Simulation summary

DFT-PBEsol predicts that AgAlS$_2$O$_8$ (No. 12) has a volume of 12 Å³/atom.

DFT-PBEsol gives NiZnSi$_6$N$_6$ (No. 225) a hole mass (harmonic mean over directions) of 0.696 m_e.

DFT-PBEsol predicts that MgIrZn2O6 (R3) (at 10 GPa) has a volume of 10 Å³/atom.

DFT (LDA) predicts that 1T-palladium diselenide (No. 164) (C2/m before relaxation) has a density of states within about 0.2 eV of the Fermi level of 0.419 states/eV per atom and a mean Fermi velocity of 5.571 10⁵ m/s.

DD-RSH-CAM gives ZnH12TeO9 (R3) a theoretical smallest direct gap of 7.617 eV.

DFT-PBEsol gives CaRhO (No. 131) a formation energy of -1.3 eV/atom.

BEEF-vdW gives FeCo$_2$Ge$_4$ (No. 12) a magnetic moment of 0.1 μB/atom.

DFT-HSE06 predicts that Ga3AlBAs5 (R3m) has a volume of 21 Å³/atom.

DFT-r2SCAN gives β-UCdO$_4$ (under uniaxial strain of +0.8% in the [001] direction) a lowest optical phonon at the zone centre (negative if imaginary) of 85.80 cm⁻¹, a mean electronic relative permittivity of 4.882 and a long-wavelength refractive index (mean over directions) of 2.209.

SCAN predicts that ordered Sn$_{0.0625}$Ge$_{0.75}$Si$_{0.1875}$ (No. 6) has a theoretical smallest direct gap of 0.161 eV.

HLE17 predicts that CaTiCl$_6$ (No. 148) (remark: doubtful) has a hole mass (harmonic mean over directions) of 1.629 m_e.

DFT-HSE06 predicts that Fe$_3$AlInSi$_3$ (No. 2) (biaxially strained by +2% in the (001) plane) has a longest distance from Fe to its first shell of neighbours of 2.877 Å and a strain normal to the (001) plane of -1.131 %.

MACE-MPA-0 (machine-learned potential) predicts that Sc$_2$SnS$_4$ (No. 63) has a volume of 21 Å³/atom.

PET-OMAD-S (machine-learned potential) predicts that ordered Hg$_{0.2}$Mg$_{0.4}$Zn$_{0.4}$Se$_{0.2}$Te$_{0.8}$ (No. 8) (biaxially strained by +1% in the (010) plane) has an energy relative to the unstrained cell of 1.366 meV/atom and a mean in-plane stress, positive in tension of 0.724 GPa.

DFT-PBEsol gives ordered PbHgS$_{0.5}$Te$_{1.5}$ (No. 156) (in the Cd$_2$Hg$_2$STe$_3$ lattice) (remark: doubtful: the gap is so narrow that the bands may be crossed or inverted) a theoretical smallest direct gap of 0.316 eV.

DFT-HSE06 gives K2Fe2AlGaH12 (C2) (+3% biaxial strain in the (001) plane, other dimensions held) a theoretical band gap of 3.5 eV.

DFT-r2SCAN gives ordered Na$_{0.5}$Li$_{0.5}$SnCl$_3$ (No. 146) a lowest optical phonon at the zone centre (negative if imaginary) of 49.73 cm⁻¹.

PBE0 gives BiSeBr (P21/m) (on the lattice of BiSeI) a theoretical smallest direct gap of 3.076 eV and a median energy of the optical transitions of 5.679 eV. In experiments on BiSeBr (Pnma), the smallest direct gap is 1.54 eV (film, room-temperature photoluminescence peak).

revM06 gives BaTaNO$_2$ (No. 74) a theoretical band gap of 3.1 eV. In the lab, BaTaNO2 (cubic perovskite, Pm-3m) shows a band gap of 1.8 eV (powder, diffuse reflectance).

MACE-MPA-0 (machine-learned potential) gives ordered Cd$_{0.25}$Zn$_{0.75}$Se$_{0.5}$Te$_{0.5}$ (No. 160) a lowest optical phonon at the zone centre (negative if imaginary) of 32.19 cm⁻¹.

DFT-PBEsol gives FeRh$_4$ZnCd$_2$ (No. 123) (remark: not the ground state) a shear modulus (Hill average) of 54.87 GPa, a Young's modulus (Hill average) of 149.8 GPa, an elastic constant C11 of 284.1 GPa, an elastic constant C12 of 104.4 GPa, an elastic constant C13 of 167.6 GPa and an elastic constant C33 of 219.9 GPa.

DFT-r2SCAN predicts that LiAgAuTaTe$_4$ (No. 16) has a formation energy of -0.5 eV/atom.

DFT-r2SCAN predicts that Co$_6$Cu$_2$FeNi (No. 38) has a formation energy of 0.0 eV/atom.

DFT-PBEsol predicts that NaTlRuF$_6$ (No. 216) has a spin polarisation near the Fermi level of -100 % and a largest spin moment on one atom of 1.492 μB.